Calculated properties

Compound	Space group	System	Functional	Remark	Binding energy E_b of the lowest-energy direct exciton [eV]	Photon energy of the first optically allowed exciton resonance [eV]	Refractive index at 589 nm including excitonic effects	measured
C4H5IN2O	P-1	-3% biaxial strain in the (010) plane	HSE06+BSE	-	1.687	3.931	1.898	-
M'-YTaO4	P2/c, monoclinic	-	HSE06+BSE	-	1.130	5.500	2.183	-
La2Ti2O7	C2/m	-	HSE06+BSE	doubtful	1.154	4.742	2.064	-
monoclinic CdPb2O2Cl2	C2/m, monoclinic	-	HSE06+BSE	-	0.399	3.124	2.364	-
trigonal Sr3Al3Si2SbO14	P321, trigonal	(0001) in-plane biaxial strain of -1.5%	HSE06+BSE	-	1.066	5.094	1.797	-
sulvanite-type Cu3TaS4	P-43m	-	G0W0+BSE	-	0.491	3.166	2.754	Cu3TaS4 (P-43m): refractive index = 2.45 (film, at 477 nm, optical interference fringes)
wolframite-type MgWO4	P2/c, monoclinic	-	HSE06+BSE	-	1.114	4.024	2.194	refractive index = 1.988 (at 633 nm, least principal value, prism coupler)
triclinic C11H17NO3	P1, triclinic	-	HSE06+BSE	-	2.076	4.004	1.712	-